DFT results

## Ga₂BaGeS₆ in P1
hybrid DFT (HSE06) results
formation energy: -1.06 eV per atom

## CaV3O6 in P42/nmc
r2SCAN+U results
computed band gap: 0.00 eV

## Cu2Al2Te3S in C2, (101) surface
r2SCAN+rVV10 results
surface energy: 0.55 J/m²

## Ta3GaSi in Pmc21
DFT (r2SCAN) results
net magnetic moment: 0.00 μB per atom

## VHfGe in I4/mmm
DFT-PBEsol results
shear modulus: 78 GPa
Young's modulus: 203 GPa

## MgLaNaH₆ in P3
DFT (r2SCAN) results
net magnetic moment: 0.00 μB per atom

## VHfSi in P4/nmm
DFT (r2SCAN) results
volume: 15.8 Å³ per atom

## Magnéli phase V₅O₉ in P1̄
DFT (r2SCAN) results
net magnetic moment: 0.50 μB per atom

## K2LiMnH6 in P-3m1
DFT (r2SCAN) results
mean energy to give off all its H2: 0.97 eV per molecule
mass that it can give off as H2: 4.14 %

## VTi₆O₁₂ in P1
r2SCAN+U results
net magnetic moment: 0.26 μB per atom

## SnMg₂SiP₄ in I4̄
DFT (r2SCAN) results
volume: 22.8 Å³ per atom

## Mn2FeAl3 in P4/mmm, (102) surface
DFT (r2SCAN) results
work function: 4.41 eV

## Mn₂₃B₆ in Fm3̄m
DFT (r2SCAN) results
remark: the magnetic order is undecided
net magnetic moment: 0.23 μB per atom

## CuCo₈Zr₃ in R3m
DFT (r2SCAN) results
density: 8.37 g/cm³
energy above competing phases: 42 meV/atom
cohesive energy: 5.07 eV/atom
states at Fermi level: 0.97 per eV per atom

## inverse spinel Al₂NiO₄ in Imma
r2SCAN+U results
formation energy: -2.73 eV per atom
experimental value: Al2NiO4 (cubic, Fd-3m): formation enthalpy -1939 kJ/mol (298 K)

## orthorhombic perovskite UNaO₃
DFT (r2SCAN) results
formation energy: -3.14 eV per atom
experimental value: formation enthalpy -1495 kJ/mol (give or take 0.021, at 298 K, by solution calorimetry)